First-principles data

C (space group Fd-3m), (111) surface, 16.4 Å film, hydrogen-capped
functional: rSCAN
calculated min. direct gap: 2.976 eV
measured: bulk C (diamond, Fd-3m): smallest direct gap = 7.02 eV (single crystal, 295 K, reflectance)

(001) GeSiO₄ surface (space group P2₁, No. 4), slab thickness = 21.1 Å
functional: HSE06@PBE
calculated min. direct gap: 4.574 eV

lithium zinc thiophosphate (space group I-4, No. 82)
functional: HSE06@PBE
calculated min. direct gap: 4.245 eV

HfTiO4 (space group C2), (100) surface, 7.3 Å film
functional: HSEsol
calculated min. direct gap: 4.692 eV

zinc-blende ZnS
functional: DFT-HSE06
calculated min. direct gap: 3.494 eV
measured: band gap = 3.68 eV (zincblende, 300 K)

(001) SnGe surface (space group Pmma, No. 51), 6.3 Å thick hydrogen-passivated film
functional: DFT-r2SCAN
calculated min. direct gap: 0.821 eV

Si₃C₂Ge (space group C222₁, No. 20)
functional: DFT-PBE
calculated min. direct gap: 0.332 eV

orthorhombic cadmium stannate
functional: HSE06@PBE
calculated min. direct gap: 2.051 eV

Al₂PAs (space group R3m, No. 160)
functional: DFT-PBEsol
calculated min. direct gap: 2.125 eV

PbSnSSe (space group R3m, No. 160)
functional: PBE0@PBE
remark: doubtful: the gap is so narrow that the bands may be crossed or inverted
calculated min. direct gap: 0.060 eV

(0001) tin dioxide surface (space group P3₁21, No. 152), slab thickness = 8.3 Å
functional: DFT-PBEsol
calculated min. direct gap: 1.871 eV
measured: bulk SnO2 (rutile, P42/mnm): band gap = 3.6 eV (single crystal)

Al₅P₄As (space group I-4, No. 82)
functional: DFT-HSE06
calculated min. direct gap: 2.712 eV

(100) Sr₂HfSnO₆ surface (space group I4/m, No. 87), slab thickness = 8.5 Å
functional: DFT-PBE
calculated min. direct gap: 2.424 eV

(110) 3C-silicon carbide surface (space group F-43m, No. 216), 18.6 Å thick hydrogen-passivated film
functional: DFT-HSE06
calculated min. direct gap: 2.552 eV
measured: bulk SiC (cubic, F-43m): smallest direct gap = 6.0 eV (300 K)

Ga₆TeSe₃S₂ (space group Cm, No. 8), 2D form, number of layers: 1
functional: HSE06@PBE
calculated min. direct gap: 2.809 eV

(110) zinc tin antimonide surface (space group I-42d, No. 122), slab thickness = 9.0 Å
functional: DFT-r2SCAN
calculated min. direct gap: 0.754 eV
measured: bulk ZnSnSb2 (I-42d): band gap = 0.4 eV

(111) diamond-cubic germanium surface, 13.3 Å thick hydrogen-passivated film
functional: DFT-PBE
calculated min. direct gap: 0.261 eV

alpha-GeTe (space group R3m), (11-20) surface, 12.5 Å film
functional: HSE06@PBE
calculated min. direct gap: 1.021 eV

MgCdTe2 (space group P3m1)
functional: DFT (LDA)
calculated min. direct gap: 1.287 eV

(110) Na₂BrF surface (space group P4/mmm, No. 123), slab thickness = 8.4 Å
functional: HSE06@PBE
calculated min. direct gap: 6.045 eV

tin monoxide (space group Pmn2₁, No. 31), 2D form, number of layers: 1
functional: HSE06@PBE
calculated min. direct gap: 3.655 eV
measured: bulk SnO (P4/nmm): smallest direct gap = 2.5 eV

(010) Ge₂SiN₄ surface (space group P2₁/m, No. 11), slab thickness = 6.0 Å
functional: DFT-PBEsol
calculated min. direct gap: 1.379 eV

GeSb₂SeTe₃ (space group R3m, No. 160)
functional: DFT-HSE06
calculated min. direct gap: 0.417 eV

kawazulite (Bi₂SeTe₂), 2D form, N = 3 layers
functional: DFT (LDA)
calculated min. direct gap: 0.436 eV
measured: bulk Bi2SeTe2 (R-3m): band gap = 0.29 eV (maximum of Bi2Te3-Bi2Se3 alloy series, near this composition)

alpha-quartz silica
functional: DFT-HSE06
calculated min. direct gap: 7.877 eV
measured: SiO2 (P42/mnm): optical gap = 8.75 eV (single crystal, 290 K, optical absorption threshold)

GeSc₂Se₂Te₂ (space group Imm2, No. 44)
functional: HSE03
calculated min. direct gap: 0.890 eV

InTe (space group R3m)
functional: HSE06@PBE
calculated min. direct gap: 0.664 eV
measured: InTe (tetragonal TlSe-type, I4/mcm): band gap = 0.4 eV (77 K, scanning tunnelling spectroscopy)

(100) potassium tetrafluorogallate surface (space group I-4m2, No. 119), slab thickness = 7.4 Å
functional: DFT-PBEsol
calculated min. direct gap: 4.985 eV

(10-10) Ge₃Si surface (space group P6₃mc, No. 186), 3.5 Å thick hydrogen-passivated film
functional: HSE06@PBE
calculated min. direct gap: 2.371 eV

GeSiCSn (space group R3m), (11-20) surface, 7.5 Å film
functional: DFT-PBEsol
remark: doubtful: the gap is so narrow that the bands may be crossed or inverted
calculated min. direct gap: 0.235 eV

Be2CdZnTe3Se (space group Cm), (010) surface, 8.2 Å film
functional: HSE06@PBE
calculated min. direct gap: 3.000 eV

(110) Pb₂SSe surface (space group P4/mmm, No. 123), slab thickness = 12.0 Å
functional: WC
calculated min. direct gap: 1.134 eV
measured: bulk PbS0.5Se0.5 (alloy, Fm-3m): band gap = 0.33 eV (300 K)